Simulation summary

HSE06 gives HfMgS₃ (Fddd) a theoretical band gap of 2.43 eV.

PBE gives Cs₃K₂NaSb₂ (P2/m) a theoretical band gap of 0.30 eV.

PBE predicts that Eu₂F₂Se (P3̄m1) has a theoretical band gap of 0.17 eV.

HSE06 gives Bi2InTe3Cl3 (R3) a theoretical band gap of 2.40 eV.

r2SCAN+U gives Cr₅MnO₁₆ (P2/m) a theoretical band gap of 0.84 eV.

r²SCAN predicts that NbO₁₂Ti₅ (C2/m) has a theoretical band gap of 0.00 eV.

HSE06 predicts that Cs2CdTcCl6 (Fm-3m) has a theoretical band gap of 1.93 eV.

PBE gives antiperovskite InNSc₃ (Pm3̄m) a theoretical band gap of 0.00 eV.

PBE predicts that B₄Ho₂IrRe (Pmn2₁) (remark: 4f levels left out) has a theoretical band gap of 0.00 eV.

HSE06 predicts that sulvanite-type copper niobium selenide has a theoretical band gap of 2.26 eV. Experimentally, it has a band gap of 2.13 eV (optical).

HSEsol predicts that Ba2ZrSnO6 (P4/mmm) has a theoretical band gap of 4.24 eV. In experiments on BaZr0.5Sn0.5O3 (alloy, Pm-3m), the band gap is 4.2 eV (UV-vis diffuse reflectance at room temperature).

HSEsol predicts that rhombohedral ZIS has a theoretical band gap of 1.11 eV. Experiment gives it a band gap of 2.86 eV (single crystal, optical absorption at room temperature).

HSE06 gives YbTaO4 (C2/c) a theoretical band gap of 4.63 eV.

r2SCAN+D4 predicts that GeH4 (I4/mmm) has a theoretical band gap of 1.58 eV.

r2SCAN+rVV10 gives I₁₀Nb₉O₁₈ (P1̄) a theoretical band gap of 1.15 eV.

GW (G0W0 from HSE06) gives CaMg₂Si₂Sr (P4mm) (start: HSE06) a theoretical band gap of 0.55 eV.